Computed values

## Heusler MnCo<sub>2</sub>Sb
r²SCAN results
electronic DOS in a window of about ±0.2 eV centered on the Fermi energy: 0.195 states/eV per atom
mean Fermi speed: 8.193 10⁵ m/s
spin polarization near E<sub>F</sub>: 99.81 %
maximum spin magnetic moment on a single atom: 3.667 μ_B
μ<sub>orb</sub> of the most magnetic element: 0.014 μ_B

## trigonal Zr<sub>3</sub>Si<sub>5</sub>C<sub>8</sub> (P3m1, #156)
PBEsol results
reciprocal of the direction-averaged inverse hole effective mass: 0.337 mₑ

## tetragonal C (P4<sub>3</sub>2<sub>1</sub>2, #96)
r²SCAN results
shear modulus (VRH average): 509.1 GPa
E<sub>VRH</sub>: 1082 GPa
C<sub>11</sub>: 1201 GPa
C<sub>12</sub>: 50.67 GPa
C<sub>13</sub>: 76.43 GPa
lab value: C (diamond, Fd-3m): shear modulus 532.6 GPa (single crystal, GHz-ultrasonic interferometry), Young's modulus 1180 GPa (polycrystal, CVD)

## monoclinic Li<sub>2</sub>GeO<sub>3</sub> (Cc, #9)
HSE06 results
calculated E<sub>gap</sub>: 5.37 eV
lab value: Li2GeO3 (Cmc21): optical gap 6.0 eV

## tetragonal MnWB (P4/mbm, #127), at the lattice parameters of MoWB
PBEsol results
bulk modulus B: 141 GPa

## monoclinic ordered VNbS<sub>2.5</sub>Se<sub>1.5</sub> (Pm, #6)
rev-vdW-DF2 results
volume: 19.1 Å^3/atom

## cubic K<sub>2</sub>ZrTaO<sub>6</sub> (Fm-3m, #225)
r²SCAN results
electronic DOS in a window of about ±0.2 eV centered on the Fermi energy: 0.519 states/eV per atom

## orthorhombic AgH<sub>2</sub>OCl (Pmma, #51)
HSE06 results
calculated min. direct gap: 2.949 eV
50th-percentile optical transition energy: 10.36 eV

## monoclinic PtReS<sub>4</sub> (C2/m, #12)
r2SCAN+rVV10 results
electronic DOS in a window of about ±0.2 eV centered on the Fermi energy: 0.474 states/eV per atom

## monoclinic LiSeAsTe (Cm, #8)
PBEsol results
lowest optical phonon frequency at Γ (imaginary shown as negative): 36.10 cm⁻¹

## hexagonal RbPbBi (P6<sub>3</sub>mc, #186), +2% isotropic strain within the (11-20) plane
r²SCAN results
calculated E<sub>gap</sub>: 0.33 eV

## orthorhombic ordered LaPdAl<sub>0.5</sub>In<sub>0.5</sub>Ga<sub>2</sub> (Pmm2, #25)
PBEsol results
lowest optical phonon frequency at Γ (imaginary shown as negative): 53.39 cm⁻¹

## In4Ga3AlAs8 (P-4m2)
PBEsol results
ΔH<sub>f</sub>: -0.25 eV/atom

## Zr6AlGaN2 (Amm2)
MS1 results
calculated E<sub>gap</sub>: 0.00 eV

## Ca2CoCuO4 (Immm), Immm order with 100% unlike pairs
r2SCAN+rVV10 results
remark: doubtful: it includes the strain energy of another functional's geometry
ΔH<sub>f</sub>: -1.99 eV/atom

## SnZn3Se3Te (R3m)
PBEsol results
ΔH<sub>f</sub>: -0.43 eV/atom